Computed values

Task: estimate the revPBE+D3(BJ) result for Li₃Pb intermetallic (space group No. 225) (with the lattice vectors of Li₃Ge).
Answer: frequency of the lowest Γ-point optical mode (negative values denote imaginary frequencies) 315.0 cm-1

Task: estimate the r2SCAN result for ordered Sn₀.₂₅Si₀.₇₅C (space group No. 215) (uniaxial strain ε = +0.8% along [111]).
Answer: mean atomic volume 11.7 Å3/atom

Task: estimate the PBEsol result for HfTa₄W₂C₇ (hafnium tantalum tungsten carbide) (space group No. 160) ((0001) plane strained biaxially by +1.5%).
Answer: mean atomic volume 11.1 Å3/atom

Q: What does MS2 give for In3BP4 (space group P-43m)?
A: The hole conductivity effective mass (directional harmonic mean) is 0.496 m₀.

Q: What does PET-OMat-S (machine-learned potential) give for Al₂GaNSb₂ (space group No. 156) (remark: without LO-TO splitting)?
A: The highest Γ-point phonon frequency is 684 cm-1.

Experiment gives InN (P63mc) a volume of 15.39 Å³/atom (diffraction).
Task: estimate the PBEsol result for rock-salt InN.
Answer: mean atomic volume 12.5 Å3/atom

As measured, unstrained HfO3Pb (perovskite, Pbam) has a band gap of 3.4 eV (optical measurement).
Q: What does PBE give for antiferroelectric orthorhombic HfO₃Pb (+1% strain along the [010] axis, no transverse cell relaxation)?
A: The calculated smallest valence-to-conduction band gap at the same k-point is 2.731 eV.

Task: estimate the RPBE result for WRuIrCo (space group Pmmm).
Answer: mean atomic volume 13.9 Å3/atom

Measurements on GaO4P (P3121) find a band gap of 7.1 eV.
Task: estimate the GW (G0W0 from LDA) result for GaO₄P (space group No. 82).
Answer: calculated smallest valence-to-conduction band gap at the same k-point 8.227 eV

When TiO2 (phase not stated) is measured, the band gap is 3.0 eV (bulk).
Task: estimate the GW (G0W0 from PBE) result for TiO2 (space group P3121).
Answer: calculated bandgap energy 5.64 eV

Q: What does mBJ give for CoZnCr₄O₈ (cobalt zinc chromium oxide) (space group No. 216)?
A: The calculated bandgap energy is 2.69 eV.

Q: What does PBEsol give for Co₄NiSi₁₀ (cobalt nickel silicide) (space group No. 87) ((001) plane strained biaxially by -1.5%)?
A: The density of states within about 0.4 eV of the Fermi energy is 0.276 states/eV per atom, the strain energy per atom is 3.856 meV atom⁻¹ and the mean in-plane stress (negative in compression) is -3.384 GPa.

Q: What does PBE+D3(BJ) give for BiVS₄ (bismuth vanadium sulfide) (space group No. 187)?
A: The a is 3.406 Å, the unit-cell edge length c is 12.01 Å, the density is 5.343 g/cm^3, the average distance from each atom to its closest neighbor is 2.569 Å, the minimum first-shell distance around S is 2.421 Å and the maximum distance from S to its first-shell neighbors is 2.717 Å.

Task: estimate the PBE result for ordered AlSe₀.₅S₀.₅ (space group No. 31).
Answer: a 3.745 Å, unit cell dimension b 9.346 Å, unit-cell edge length c 5.801 Å, density 2.698 g/cm^3, average distance from each atom to its closest neighbor 2.384 Å and minimum first-shell distance around Se 2.450 Å

Q: What does r2SCAN give for In₂Ga₂AlSb₅ (indium gallium aluminum antimonide) (space group No. 160) ((0001) plane strained biaxially by +1.5%)?
A: The mean atomic volume is 32.2 Å3/atom.

As measured, O2Zr (monoclinic, P21/c) has a smallest direct gap of 5.3 eV (electron energy loss spectroscopy).
Task: estimate the TASK result for ferroelectric orthorhombic O₂Zr.
Answer: calculated smallest valence-to-conduction band gap at the same k-point 5.136 eV